Cl$_2$I$_2$MnPb, two-dimensional structure, +2.4% in-plane biaxial strain
functional: revPBE
calculated band gap: 2.04 eV

orthorhombic aluminum tantalate (AlTaO$_4$) (Cmc2$_1$)
functional: HSE03
calculated band gap: 4.66 eV

Ba2FeSnO6 (P4/mmm), -0.75% uniaxial strain along [001]
functional: PBE
calculated band gap: 0.00 eV

orthorhombic HgPbSTe (Pmm2)
functional: r²SCAN
calculated band gap: 0.00 eV

Ti4CrN5 (Immm)
functional: rSCAN
calculated band gap: 0.00 eV

rhombohedral ordered LiTa$_{0.5}$Nb$_{0.5}$O$_3$ (R-3)
functional: LDA (VWN)
calculated band gap: 2.73 eV

2H-tungsten diselenide, ε$_{biax}$ = -3.6% in the (0001) plane
functional: PBE+D3(BJ)
calculated band gap: 0.81 eV
observed: unstrained WSe2 (2H, P63/mmc): band gap 1.2 eV

ScPb2NbO6 (Pmm2), +1.5% uniaxial strain along [010], other dimensions held
functional: LDA
calculated band gap: 2.27 eV
observed: unstrained ScPb2NbO6 (alloy, Pm-3m): band gap 3.2 eV (optical absorption edge)

orthorhombic NbO$_4$V (Cmmm), uniaxial strain ε = +2.25% along [001]
functional: PBEsol
calculated band gap: 0.00 eV

trigonal Au$_3$In$_4$Sn$_2$ (P-3m1), P-3m1-ordered, unlike-pair fraction 33%
functional: PBE
calculated band gap: 0.00 eV

hexagonal N$_2$NbZr (P-6m2), under biaxial strain of +1% in the (0001) plane, other dimensions fixed
functional: PBE
calculated band gap: 0.00 eV

tetragonal ordered Hf$_{0.75}$Zr$_{0.25}$O$_2$ (P4/mmm)
functional: HSE06@PBE
calculated band gap: 5.37 eV